crystal; space group; system; theory; remark; result; experiment
CCuF3O3S; R-3, No. 148; -; r2SCAN+rVV10; -; orientationally averaged effective hole mass (harmonic average) 5.439 m0; -
Pt3S8Zr; P-3m1, No. 164; -; LDA; -; bulk modulus B 50 GPa; -
BaPt2Zn2; I4/mmm; -; vdW-DF3-opt2; -; average volume per atom 20.8 Å3/atom; -
GaO6Sc3; R-3, No. 148; -; r²SCAN; -; "average electronic part of the relative permittivity 4.178; direction-averaged n(0) 2.044; birefringence (ne − no) -0.015"; -
CSiSn2; P3m1, No. 156; uniaxial strain ε = -1% along [0001]; r²SCAN; -; calculated E_gap 0.00 eV; -
H6MgNaRh; F-43m, No. 216; -; r²SCAN; -; average electron effective mass 0.49 m0; -
AsN6PZn4; Cm, No. 8; (010) biaxial strain, ε = +2%; r²SCAN; -; "longest P bond length in the first coordination shell 1.737 angstrom; strain component in the direction normal to (010) -1.289 %"; -
Ba2Zn3Ga; Pmm2; -; BEEF-vdW; -; average volume per atom 29.7 Å3/atom; -
Al2CaGa2O7; P-1, No. 2; -; GGA-PBEsol; -; ε(0) 11.0; -
CdHgSe3Zn; Cc, No. 9; -; Stillinger-Weber (force field); -; average volume per atom 26.1 Å3/atom; -
ordered K0.5Rb0.5AgO2; Amm2, No. 38; pressurized to 5 GPa; TASK; -; calculated E_gap 1.37 eV; -
HfO4Sn; Cmmm, No. 65; biaxially strained by -4.5% in the (001) plane, cell otherwise fixed; r²SCAN; -; "E(ε) − E(0) 84.26 meV per atom; mean in-plane stress (negative in compression) -26.59 GPa"; -
ordered Al2S2Te0.5Se0.5; Imm2, No. 44; -; r²SCAN; -; ε(0) 6.9; -
Al5PtTaTi; Pmm2, No. 25; -; AM05; -; formation energy per atom -0.48 eV/atom; -
Zn3Se2S; Cmc21; -; LDA; doubtful: it includes the strain energy of another functional's geometry; ZnS–ZnSe mixing energy (P63mc endmembers as reference) 3.753 meV per atom; -
Se2SnTe2Zn3; Amm2, No. 38; -; vdW-DF3-opt1; -; average electron effective mass 0.33 m0; -
CGe2LaMo2; P4/mmm, No. 123; -; r²SCAN; -; "volumetric mass density 7.946 g/cm³; ⟨dNN⟩ 2.370 angstrom; a-axis lattice constant 4.257 angstrom; c lattice constant 5.629 angstrom; average Ge-site bond length (5 nearest neighbors) 2.613 angstrom"; -
alpha-cristobalite O2Si; P41212, No. 92; uniaxial strain ε = +1% along [001]; AM05; -; average volume per atom 15.6 Å3/atom; unstrained O2Si (P41212): volume = 14.27 Å³/atom (diffraction)
Hf2S3Se3Ti; R3, No. 146; -; rVV10; doubtful: the gap is so narrow that the bands may be inverted; average electron effective mass 0.65 m0; -
NaPSr; R-3m, No. 166; -; GGA-PBEsol; -; calculated E_gap 0.90 eV; -
InO2Tl; R-3m, No. 166; -; GGA-PBEsol; -; average volume per atom 15.3 Å3/atom; -
Heusler Co2MnSb; Fm-3m, No. 225; pressurized to 1.5 GPa; r²SCAN; -; "density of states within about 0.2 eV of the Fermi energy 0.193 states/eV per atom; avg. Fermi velocity vF 8.278 10⁵ m/s; spin polarization around the Fermi energy 99.88 %; highest spin magnetic moment among all atomic sites 3.658 μB"; -
Li2ZnSiS2Te2; C2; -; HSE; -; calculated E_gap 2.71 eV; -
MgCuSi; P4/nmm; -; PET-OMAD-S (machine-learned potential); -; "polycrystalline shear modulus in the Voigt-Reuss-Hill approximation 39.23 GPa; Young's modulus (Voigt–Reuss–Hill average) 101.2 GPa; single-crystal elastic constant C11 130.8 GPa; single-crystal elastic constant C12 44.61 GPa; single-crystal elastic constant C13 57.91 GPa; single-crystal elastic constant C33 143.9 GPa"; -